norbergite-type Fe₃BO₆; r2SCAN; formation energy: -1.9 eV per atom
RbNaTa2O6 (space group P4/mmm); r2SCAN; formation energy: -2.9 eV per atom
Rb2MnPdF6 (space group P4/mmm), element: Pd; PBEsol+U+V; mean U by linear response: 6.03 eV; mean V to the ligands by linear response: 1.37 eV; d share of the valence-band top by PBEsol+U+V: 49 %
HgRaSe₂ (space group Amm2, #38); a Pourbaix diagram (r2SCAN+rVV10, with tabulated energies of ions and oxides); largest share of its atoms other than O and H that dissolve or leave as gas at pH 7 from −0.7 to 0.7 V: 75 %; volume of the solids with oxygen that it turns into where it is least stable at pH 7 from −0.7 to 0.7 V, over its own: 0.0; largest driving force to decompose in water at pH 7 from −0.7 to 0.7 V: 0.60 eV per atom
BeCeB₅ (space group I4/mmm, #139); r2SCAN; density: 4.46 g/cm³; energy above competing phases: 146 meV/atom; cohesive energy: 5.92 eV/atom; states at Fermi level: 0.29 per eV per atom
CrAlTl₂F₆ (space group I4/mmm, #139); r2SCAN+U; calculated band gap: 0.9 eV
Cr₂MgK₄F₁₁ (space group P4/mmm, #123); r2SCAN+U; volume: 15 Å³ per atom
VNaF₄ (space group I4₁md, #109); r2SCAN+rVV10; density: 3.36 g/cm³; energy above competing phases: 42 meV/atom; cohesive energy: 4.81 eV/atom
beta1-ThK₂F₆; r2SCAN+rVV10; magnetic moment: 0.0 μB per atom
β-AlGaO₃ (space group C2/m, #12); PBE; magnetic moment: 0.0 μB per atom
MnNa₂Se₃ (space group C2/m, #12); r2SCAN+rVV10; volume: 22 Å³ per atom
Ni₂O₅P (space group I4₁/amd, #141); r2SCAN; volume: 10 Å³ per atom
Ra₅Te₄Se (space group I4/m, #87); r2SCAN; formation energy: -2.0 eV per atom
V₂CuSe₄ (space group Fd3̄m, #227); PBE; formation energy: -0.6 eV per atom
IrTeBr (space group P3m1, #156); DD-r2SCANH with spin-orbit coupling; excess of the least direct gap over the band gap by DD-r2SCANH: 0.45 eV
MnNaAsO₄ (space group Imma, #74); r2SCAN+U; density: 4.52 g/cm³; energy above competing phases: 71 meV/atom
CsAs₃O₄Cl₂ (space group C2, #5); r2SCANh; calculated band gap: 4.5 eV
NaI·2H₂O (space group P1̄, #2); r2SCAN+rVV10; volume: 15 Å³ per atom; vs experimental value: volume 15.19 Å³/atom (100 K, diffraction)
Mn₄SiTe₂ (space group P4/nmm, #129); r2SCAN+rVV10; magnetic moment: 0.0 μB per atom
Mn₃Sr₇F₂₀ (space group R3̄m, #166); r2SCAN+U; largest atomic moment: 4.24 μB; magnetisation: 0.00 T; lead of parallel spins over the best other order: -2 meV per magnetic atom
iron(III) vanadate (space group I4₁md, #109); r2SCAN; volume: 10 Å³ per atom; vs experimental value: FeVO4 (Cmcm): volume 11.86 Å³/atom (diffraction)
K2Se3 (space group Pnma); r2SCAN; electronic permittivity by r2SCAN: 4.77
NaAuC₂N₂ (space group R3̄m, #166); r2SCANh; formation energy: -0.1 eV per atom
GaCs₃F₆ (space group C2/m, #12); r2SCAN+rVV10; bulk modulus: 39 GPa
VAgLiO₄ (space group Imma, #74); r2SCAN; formation energy: -1.8 eV per atom
Fe₂CuKSe₄ (space group P2/c, #13); r2SCAN; density: 4.10 g/cm³; cohesive energy: 3.68 eV/atom
Fe₂Tl₇F₁₁ (space group Amm2, #38); r2SCAN+U; volume: 19 Å³ per atom
aluminum nitride (space group P4₂/mnm, #136); r2SCAN; magnetic moment: 0.0 μB per atom
Na2BeF4 (space group Fddd); r2SCAN; magnetic moment: 0.0 μB per atom
MgEuCs₄Te₄ (space group I222, #23); PBE; largest atomic moment: 6.86 μB; magnetisation: 0.16 T; lead of parallel spins over the best other order: 0.0 meV per magnetic atom
Co₂Mn₂N (space group P4/mmm, #123); r2SCAN; magnetic moment: 2.1 μB per atom
WTe2 (space group P21/m); r2SCAN+D4; magnetic moment: 0.0 μB per atom